* Li3PuO4 (space group I4/mmm): r²SCAN+U largest on-site spin moment (sphere-integrated) 2.68 μB
* Tl3Ac2UTe6 (space group C2/m, No. 12): r²SCAN+rVV10 largest on-site spin moment (sphere-integrated) 2.79 μB
* Ag2FeGeS4 (space group I-42m, No. 121): r2SCAN largest on-site spin moment (sphere-integrated) 3.26 μB
* Ca6Fe2Sn7 (space group C2/m, No. 12): r2SCAN largest on-site spin moment (sphere-integrated) 2.88 μB
* Mg14NiFeO16 (space group P4/mmm, No. 123): r²SCAN+U largest on-site spin moment (sphere-integrated) 3.43 μB
* CoAlTeO6 (space group C2/c, No. 15): r²SCAN+U largest on-site spin moment (sphere-integrated) 3.08 μB, mean spin-splitting energy over the uppermost 1 eV of the occupied bands 0.035 eV, average spin splitting in the lowest 1 eV of unoccupied states 0.029 eV, ΔE (lowest non-altermagnetic order minus lowest altermagnetic order) 9.7 meV per magnetic atom
* CrSbSe4 (space group C2/m): r²SCAN+rVV10 largest on-site spin moment (sphere-integrated) 2.81 μB
* CoAgZn2 (space group P4/mmm, No. 123): r2SCAN largest on-site spin moment (sphere-integrated) 1.52 μB
* Yb2S3 (space group R-3c): r2SCAN largest on-site spin moment (sphere-integrated) 0.73 μB, ΔE (lowest non-altermagnetic order minus lowest altermagnetic order) -83 meV per magnetic atom
* W2CrFe3 (space group R-3m): r2SCAN largest on-site spin moment (sphere-integrated) 2.24 μB
* CsMgNiCl6 (space group C2, No. 5): r²SCAN+U+rVV10 largest on-site spin moment (sphere-integrated) 1.18 μB
* V4Cr2C3As3 (space group C2/c): r2SCAN largest on-site spin moment (sphere-integrated) 1.78 μB, ΔE (lowest non-altermagnetic order minus lowest altermagnetic order) -137 meV per magnetic atom
* CoRu2Al3 (space group P4/mmm, No. 123): r2SCAN largest on-site spin moment (sphere-integrated) 0.72 μB
* MnZrNbO6 (space group P42nm): r²SCAN+U largest on-site spin moment (sphere-integrated) 3.39 μB, ΔE (lowest non-altermagnetic order minus lowest altermagnetic order) -11 meV per magnetic atom
* Cs2PaNpSe4 (space group P2/m, No. 10): r²SCAN+rVV10 largest on-site spin moment (sphere-integrated) 3.81 μB
* MnGa2Se4 (manganese gallium selenide) (space group I-42m, No. 121): r2SCAN largest on-site spin moment (sphere-integrated) 4.27 μB [experiment: MnGa2Se4 (I-4): ordered moment = 4.8 μB (for Mn, neutron powder diffraction at 4.2 and 3 K)]
* Mg14CoMnO16 (space group P4/mmm, No. 123): r²SCAN+U largest on-site spin moment (sphere-integrated) 4.14 μB
* CaY5 (space group Cm, No. 8): r2SCAN largest on-site spin moment (sphere-integrated) 0.36 μB
* CaIrVO6 (space group C2/c, No. 15): r2SCAN largest on-site spin moment (sphere-integrated) 0.72 μB
* Cu(O2)F3 (space group P2/m): r²SCAN+rVV10 largest on-site spin moment (sphere-integrated) 1.09 μB
* PbCeCuS4 (space group P21/m, No. 11): r2SCAN largest on-site spin moment (sphere-integrated) 0.23 μB
* FrCr3Se3 (space group P63/m, No. 176): r2SCAN largest on-site spin moment (sphere-integrated) 3.25 μB
* K2LiCuF6 (space group Fm-3m, No. 225): r2SCAN largest on-site spin moment (sphere-integrated) 1.22 μB
* Li2NbF6 (space group P-31m, No. 162): r2SCAN largest on-site spin moment (sphere-integrated) 0.50 μB